Simulation summary

| Formula | Space group | System | expt. | Functional | Remark | Theoretical direct band gap [eV] |
|---|---|---|---|---|---|---|
| ordered Ge0.75Si0.25O2 | No. 10 | - | - | PBE+D3(BJ) | - | 2.153 |
| O8Sn3V2 | - | isolated sheet, biaxial strain ε∥ = +3.6% | - | HSEsol | - | 3.163 |
| fluorite-type strontium difluoride | - | - | - | GW (G0W0 from PBEsol) | - | 10.37 |
| ordered CdSe0.5Te0.5 | No. 115 | - | - | HSE06@PBE | - | 1.213 |
| AsCsI2Sr2 | No. 187 | - | - | HSE06@PBE | - | 1.275 |
| ordered HfS0.75Te0.75Se0.5 | - | isolated sheet, biaxial strain ε∥ = +2% | - | HSE06 | - | 0.631 |
| NaC (disodium acetylide) | No. 142 | +1.5% (001) biaxial strain | - | GLLB-SC | - | 6.596 |
| GaAl3N4 | Pm | - | Al0.75Ga0.25N (alloy, wurtzite, P63mc): band gap = 5.25 eV (film, 300 K, deep-UV photoluminescence) | GW (G0W0 from PBE) | - | 5.031 |
| NaBiTi2O6 (NBT) | No. 12 | -1% (100) biaxial strain | unstrained NaBiTi2O6 (alloy, R3c): band gap = 3.26 eV (diffuse reflectance) | r2SCAN | - | 3.215 |
| ordered Ge0.25Si0.75C | No. 156 | - | - | PBEsol | - | 3.177 |
| ordered ZnS0.25Se0.375Te0.375 | No. 6 | -4.5% (001) biaxial strain | - | PBE | - | 0.204 |
| InGaN2 | P3m1 | +3% biaxial strain in the (11-20) plane, other dimensions held | In0.5Ga0.5N (alloy, wurtzite, P63mc): band gap = 1.75 eV (film, 295 K, optical absorption) | r2SCAN | - | 0.295 |
| hexagonal tungstic oxide | No. 191 | - | WO3 (P21/c): smallest direct gap = 3.5 eV (direct optical gap, photoelectrochemical) | HSE06@PBE | - | 2.913 |
| LaLiO7V2 | No. 119 | with the lattice vectors of LiLaNb2O7 | - | PBEsol+U | - | 0.984 |
| Li2O (lithia) | No. 225 | under 12 GPa | - | HSE06@PBE | - | 8.031 |
| BiSbTe3 | No. 160 | under uniaxial strain of +1.5% in the [1-100] direction | - | PBE | doubtful: the gap is so narrow that the bands may be crossed or inverted | 0.059 |
| AlLaS8Ta2 | No. 8 | -3% (001) biaxial strain | - | r2SCAN | - | 1.260 |
| HfSn2N4 | Pm | on the lattice of GeSn2N4 | - | PBE | - | 0.914 |
| cubic cesium lead tribromide | - | under uniaxial strain of -2.4% in the [111] direction | - | GW (G0W0 from LDA) | - | 2.378 |
| GeF2 (germanium(II) fluoride) | No. 62 | - | - | rev-vdW-DF2 | - | 4.428 |
| monoclinic hafnium dioxide | No. 14 | - | smallest direct gap = 5.61 eV (monoclinic, powder, 300 K, diffuse reflectance) | TASK | - | 5.457 |
| SnSi6C7 | R3m | - | - | LDA | - | 2.331 |
| ordered Si0.5Ge0.5 | No. 156 | - | - | HSE06@PBE | - | 1.100 |
| zinc-blende aluminium arsenide | - | under uniaxial strain of -2.4% in the [001] direction | unstrained AlAs (zinc blende, F-43m): smallest direct gap = 3.03 eV (300 K) | PBE0@PBE | - | 3.160 |
| KI (potassium iodide) | - | isolated sheet | - | SCAN | - | 4.768 |
| Y2Ga3Al3N8 | Pm | - | - | PBE | - | 2.562 |
| Al2Ba3O8Ti | No. 8 | - | - | PBE+U | - | 2.764 |
| Bi3Li2NaS6 | No. 12 | -1.5% (010) biaxial strain | - | HSE06 | - | 2.028 |
| ordered AlAs0.5Sb0.5 | No. 31 | with the lattice vectors of Ga2AsSb | - | PBE0 | - | 2.249 |
| WMo3Se2Te6 | P3m1 | - | - | LDA | - | 0.725 |
| Hf2ZrO6 | P-3m1 | - | - | PBE | - | 3.913 |
| A-type yttrium(III) oxide | No. 164 | - | Y2O3 (Ia-3): band gap = 5.6 eV (approximate) | HSE06 | - | 5.906 |